Formula; Space group; System; Functional; Result; experiment
Ga2AgFe; #38; -; MACE-MPA-0 (machine-learned potential); lowest optical phonon at the zone centre (negative if imaginary) 46.87 cm⁻¹; -
AlScPAs; #31; -; DFT-PBEsol; bulk modulus 67 GPa; -
SnGeN2; #46; +1.5% biaxial strain in (001), no Poisson relaxation; DFT-PBEsol; "hole mass (harmonic mean over directions) 0.603 m_e; energy relative to the unstrained cell 4.303 meV/atom; mean in-plane stress, positive in tension 3.709 GPa"; -
titanium arsenide (TiAs); #225; -4.5% biaxial strain in (001), no Poisson relaxation; WC; theoretical band gap 0.00 eV; unstrained TiAs (P63/mmc): band gap 0 eV (metallic, no gap)
B2 rhodium aluminide; #221; -; DFT-PBEsol; "density of states within about 0.2 eV of the Fermi level 0.266 states/eV per atom; mean Fermi velocity 5.692 10⁵ m/s; shear modulus (Hill average) 100.3 GPa; Young's modulus (Hill average) 260.2 GPa; elastic constant C11 315.5 GPa; elastic constant C12 162.3 GPa"; -
wurtzite cadmium selenide; #186; using the CdS cell parameters; DFT-PBE; lowest optical phonon at the zone centre (negative if imaginary) 11.07 cm⁻¹; -
cubic CsPbF3; Pm-3m; -; DFT-PBEsol; hole mass (harmonic mean over directions) 0.317 m_e; -
CdAl3Mg10; #8; -; PET-MAD-S 1.6 (machine-learned potential); volume 21.4 Å³ per atom; -
InSbTe3; #71; at a pressure of 2 GPa; MACE-MPA-0 (machine-learned potential); volume 30.8 Å³ per atom; -
Pd6FeMn; #123; +0.75% (001) biaxial strain; DFT-PBEsol; magnetic moment 1.09 μB per atom; -
titanium dioxide (TiO2); #20; -; PET-MAD-S 1.6+D3(BJ) (machine-learned potential); volume 24.0 Å³ per atom; TiO2 (P42/mnm): volume 10.39 Å³/atom (300 K, diffraction)
TiTa3Si8; #21; uniaxial strain ∥ [010]: +2.4%; DFT-PBEsol; volume 14.3 Å³ per atom; -